Calculations on CaSnTe2 (calcium tin telluride) (R-3m) with GW (G0W0@r²SCAN) yield a calculated minimum direct energy gap of 1.644 eV.
Calculations on beryllium sulfide (P4_2/mnm) with DFT-HSE06 yield a calculated minimum direct energy gap of 5.013 eV.
Calculations on TiPdGe (F-43m) (+0.75% biaxial strain in the (110) plane) with DFT-HSE06 yield a calculated minimum direct energy gap of 1.945 eV, a total energy per atom referenced to zero strain of 1.612 meV per atom and a half-trace of the in-plane stress tensor (compression negative) of 1.874 GPa.
Calculations on Cs2PoI6 (I4/m) (+1.5% biaxial strain parallel to (001)) with BLYP+D3 yield a calculated minimum direct energy gap of 1.486 eV.
Calculations on BaZnBO3F (P-6) with r²SCAN0 yield a calculated minimum direct energy gap of 7.101 eV.
With TASK, we obtain for CaIn2TiO6 (calcium indium titanium oxide) (R3) (6 GPa) a calculated minimum direct energy gap of 4.198 eV.
With DD-RSH-CAM, we obtain for Zn6S2TeSe3 (P1) (-0.75% [001] uniaxial strain) a calculated minimum direct energy gap of 2.968 eV.
Calculations on Cu2GaBS4 (I-4) (+4.5% uniaxial strain along [100]) with LC-ωPBE yield a calculated minimum direct energy gap of 7.680 eV, a total energy per atom referenced to zero strain of 9.874 meV per atom and a uniaxial stress (tension positive) of 4.520 GPa.
Experimentally, unstrained SnS2 (P-3m1) has a smallest direct gap of 2.88 eV (optical measurement). Calculations on tin disulfide (R-3m) (+1.6% biaxial strain parallel to (0001)) with mTASK yield a calculated minimum direct energy gap of 2.667 eV.
Calculations on Na2SnGeCl6 (R3) (uniaxial ε_[1-100] = -1.5%, ε⊥ = 0) with GLLB-SC yield a calculated minimum direct energy gap of 5.742 eV.
Calculations on W3Se2Te4 (P3m1) with DFT-r2SCAN yield a calculated minimum direct energy gap of 0.423 eV.
Experiment gives Al0.5In0.5P (alloy, F-43m) a smallest direct gap of 2.69 eV (film, 5 K). With rVV10, we obtain for CuPt-ordered InAlP2 (R3m) (at 3 GPa) a calculated minimum direct energy gap of 1.708 eV.
Calculations on Bi3O4Br (P4/mmm) with DFT-PBEsol yield a calculated minimum direct energy gap of 1.494 eV.
Experimentally, ZnTe (F-43m) has a band gap of 2.26 eV. Calculations on ZnTe (P63mc) with DFT-PBEsol yield a calculated minimum direct energy gap of 1.249 eV.
With N12-SX, we obtain for KAgSe (potassium silver selenide) (P6_3/mmc) a calculated minimum direct energy gap of 0.969 eV.
Calculations on Lu4N2S2Se (C2/m) with DSH+SOC yield a calculated minimum direct energy gap of 2.954 eV.
In experiments on BaTiO3 (P4mm), the smallest direct gap is 3.05 eV (298 K, optical absorption). Calculations on barium titanate (C222_1) with GAM yield a calculated minimum direct energy gap of 2.498 eV.
Calculations on Al3AsSb2 (P3m1) (2 GPa) with DFT-HSE06 yield a calculated minimum direct energy gap of 1.204 eV.
With HSE06+D3(BJ), we obtain for InSb3SeTe5 (R3m) a calculated minimum direct energy gap of 0.492 eV.
Calculations on CdZn2Se3 (cadmium zinc selenide) (Imm2) (1 GPa) with mBJ yield a calculated minimum direct energy gap of 2.396 eV.
With DD-PBE0, we obtain for zinc silicon nitride (P3m1) (+1.5% [11-20] uniaxial strain) a calculated minimum direct energy gap of 2.011 eV.
With r²SCAN+SOC, we obtain for Mg2PbSe4 (I-42m) a calculated minimum direct energy gap of 1.112 eV.
When Sb2Se3 (Pnma) is measured, the smallest direct gap is 1.17 eV (orthorhombic, 298 K). With evGW0@r²SCAN, we obtain for orthorhombic antimony selenide a calculated minimum direct energy gap of 1.440 eV.
In the lab, GaAl2N3 (alloy, P63mc) shows a band gap of 4.87 eV (film, optical transmittance and reflectance). With DD-PBE0, we obtain for GaAl2N3 (gallium aluminum nitride) (Imm2) (10 GPa) a calculated minimum direct energy gap of 5.175 eV.